DFT results

At the DFT (PBE) level, F2Sn [P4_12_12, #92] shows a volume of 20.0 Å³ per atom. Measurements on F2Sn (P212121) find a volume of 18.11 Å³/atom (diffraction). According to DFT-LDA, a sheet of WMoS2Te2 [Cm] (1 layer) (remark: doubtful: it includes the strain energy of another functional's geometry) has a formation enthalpy of -0.57 eV atom⁻¹. At the PET-MAD-S 1.6 (machine-learned potential) level, GaZr2 [I4/mcm, #140] shows a volume of 20.6 Å³ per atom. Experiment gives it a volume of 20.39 Å³/atom (diffraction). At the DFT (PBEsol) level, the CHf2N (11-20) surface [R-3m, #166] (9.7 Å thick layer) shows a γ_surf of 3.57 J/m2. According to r2SCAN meta-GGA, a substitutional Bi impurity at the Sn site (next to 4 Sn) in SiSn [R3m, #160] (site fraction 1/16) (remark: doubtful: it includes the strain energy of another functional's geometry) has a substitution energy of 0.67 eV. At the HSE06@PBE level, S2Se4Sn3 [R3, #146] shows a calculated band gap of 1.57 eV. According to DFT (PBE), the B19 IrW (0 0 1) surface (4.9 Å thick layer) has an average nearest-neighbour interatomic distance of 2.672 Å, a distance between the top and bottom atomic planes of the slab of 2.882 Å and a shortest interatomic distance of 2.672 Å. At the DFT (PBE) level, AsIn8P6Sb [Cm, #8] shows an average distance from In to its 4 nearest neighbors of 2.631 Å. According to optB88-vdW, a thin film exposing the (111) face of CoSi2 (~9 Å thick, outermost Si replaced by W) has a density of states N(E) averaged over approximately EF ± 0.2 eV of 0.556 states/eV per atom, a degree of spin polarisation around EF of 36.20 % and a maximum site-projected spin moment of 0.379 Bohr magnetons. At the MACE-MPA-0 (machine-learned potential) level, a neutral vacant N site (site 1 of 6) in AlN6Sc2Y3 [P3m1, #156] (relative to the pure elements, supercell of 36 atoms) shows an E_f of 2.20 eV. At the PET-MAD-S 1.6 (machine-learned potential) level, Tl2ClBr [R-3m] shows a shear modulus (VRH average) of 5.49 GPa, a VRH-averaged elastic modulus E of 15.05 GPa, a C11 of 27.13 GPa, a C12 of 13.05 GPa, a C13 of 18.40 GPa and a C33 of 22.06 GPa. According to r2SCAN meta-GGA, a substitutional Pd impurity at the Cu site in L21 Cu2InLa (site fraction 1/16) has a substitution energy of -0.77 eV.